First-principles data

tetragonal Y2CoGa8 [P4/mmm] was studied in r²SCAN, where its volume equals 17.7 Å³/atom.

tetragonal Mg2Co3Pd3C2 [P-4m2] was studied in MACE-MPA-0 (machine-learned potential), where its volume equals 12.3 Å³/atom.

orthorhombic Pd3Au3Sn2 [Pmm2] (at 12 GPa) was studied in PET-OMat-S (machine-learned potential), where its volume equals 16.5 Å³/atom.

Within LDA, orthorhombic ZnSiPAs [I2_12_12_1] is found to have a volume of 19.8 Å³/atom.

Within WC, Al5P3Sb2 [R3m] is found to have a volume of 24.1 Å³/atom.

rhombohedral AgVS3 [R3c] was studied in MACE-MPA-0 (machine-learned potential), where its volume equals 18.7 Å³/atom.

trigonal ordered Cd0.5Zn0.5O [P3m1] (-2.4% biaxial strain in the (0001) plane) was studied in PBEsol, where its volume equals 13.5 Å³/atom.

Within PBE, orthorhombic HfSi3O8 [Fmm2] (at 3 GPa) is found to have a volume of 20.4 Å³/atom.

orthorhombic ordered Zr0.75Ti0.25O2 [Amm2] (-1.5% uniaxial strain along [100]) was studied in SevenNet-l3i5 (machine-learned potential), where its volume equals 11.4 Å³/atom.

Within MACE-MPA-0 (machine-learned potential), monoclinic yttrium orthoaluminate [Cm] is found to have a volume of 12.9 Å³/atom. When YAlO3 (P63/mmc) is measured, the volume is 12.34 Å³/atom (diffraction).

Within EAM (force field), tetragonal WTi2 [I4/mmm] (-1.5% biaxial strain in the (001) plane) (remark: doubtful: it relaxed to a cell whose proportions differ from the given one's by over 8%) is found to have a volume of 17.0 Å³/atom.

Within PBE, orthorhombic Ti3NiSi4 [Pmm2] (at 16 GPa) is found to have a volume of 12.5 Å³/atom.